Calculations on ZrAl2 [P6/mmm] (-3% uniaxial strain along [1-100]) with SCAN yield a volume of 17.7 Å³/atom.
With DFT-HSE06, we obtain for Sc2O2Se [P-3m1, trigonal] (-2% strain applied along the [0001] axis) a volume of 14.2 Å³/atom.
With DFT-r2SCAN, we obtain for InAl3AsBi3 [Amm2] a volume of 31.2 Å³/atom.
Calculations on AuMg3Zn2 [Amm2, orthorhombic] with HSEsol yield a volume of 17.1 Å³/atom.
With SevenNet-l3i5 (machine-learned potential), we obtain for Na2YBiO4 [P2/m, monoclinic] (P = 7.5 GPa) a volume of 13.6 Å³/atom.
In experiments on CdAs2O6 (P-31m), the volume is 10.91 Å³/atom (293 K, diffraction). Calculations on CdAs2O6 [P-31m] with DFT (LDA) yield a volume of 10.7 Å³/atom.
Calculations on Sr2MgBN3 [P4/mmm, tetragonal] with rSCAN yield a volume of 15.9 Å³/atom.
Calculations on RaPdI6 [R-3m, rhombohedral] with PET-MAD-S 1.6 (machine-learned potential) yield a volume of 39.1 Å³/atom.
Experimentally, NiO (Fm-3m) has a volume of 9.11 Å³/atom (diffraction). With WC, we obtain for NiO [P42/mmc] a volume of 9.6 Å³/atom.
With SOGGA11-X, we obtain for TlAlPAs [Cc] a volume of 25.0 Å³/atom.
As measured, HfGeO4 (I41/a) has a volume of 10.34 Å³/atom (diffraction). Calculations on HfGeO4 [P-421m] with DFT-PBEsol yield a volume of 10.9 Å³/atom.
Calculations on KNa2Au3SbP [R3m, rhombohedral] (-1.6% equibiaxial strain in (0001)) with PET-OMat-S (machine-learned potential) yield a volume of 25.3 Å³/atom.
With r2SCAN+rVV10, we obtain for TaTi2MoCo2 [Fmm2, orthorhombic] a volume of 14.3 Å³/atom.
With DFT-r2SCAN, we obtain for Ga4BP5 [I-4m2, tetragonal] a volume of 18.4 Å³/atom.
With CHGNet 0.3.0+D3(BJ) (machine-learned potential), we obtain for SbI3Br2Cl6 [P-1, triclinic] a volume of 33.6 Å³/atom.
With r2SCAN+D3(BJ), we obtain for ClBr [P21/c, monoclinic] a volume of 30.8 Å³/atom.